formula, space group, system, expt., functional, remark, result
Mo1 O12 W3, #107, uniaxially strained by +1.2% along [100], -, TASK, -, median energy of optical excitations 5.332 eV
Fe4PdPtB4, P4/m, spins alternating (001) planes, -, HSE06, -, calculated band-gap energy 0.00 eV
Ag4 In4 S3 Se5, #1, +2% (001) biaxial strain, -, sX-LDA, -, calculated minimum vertical band gap 1.073 eV
Sn1 Te1, #194, -, Sn1 Te1 (Fm-3m): formation enthalpy -61.3 kJ/mol (298 K), PET-MAD-S 1.6 (machine-learned potential), -, formation enthalpy -0.23 eV atom⁻¹
Hg3 Pb1 S2 Se2, #35, -, -, HSE06+BSE, -, median energy of optical excitations 3.292 eV
CaB2F8, P-3m1, +1.6% biaxial strain in the (0001) plane, -, rev-vdW-DF2, -, conduction-band effective mass 0.87 m_e
C22 F14, #12, P = 2 GPa, "C22 F14 (P21/c): band gap 2.5 eV (film, 10 nm)", HSE06+D3, -, calculated minimum vertical band gap 3.077 eV
Al1 V2 W1, #131, -, -, LDA, -, mean atomic volume 13.8 Å³ per atom
Se2 Ti1, #166, +0.8% (0001) biaxial strain, unstrained Se2 Ti1 (P-3m1): volume 21.60 Å³/atom (diffraction), rev-vdW-DF2, -, mean atomic volume 22.7 Å³ per atom
Co2 Mn1 Pt1, #47, -, -, SOGGA, not the ground state, formation enthalpy 0.02 eV atom⁻¹
Nb6 Ti1, #139, -, -, SevenNet-l3i5 (machine-learned potential), without LO-TO splitting, highest-frequency Γ mode without LO–TO splitting 191 1/cm
Sr2RuCuZn6, C2/m, -, -, PET-MAD-S 1.6 (machine-learned potential), -, mean atomic volume 20.4 Å³ per atom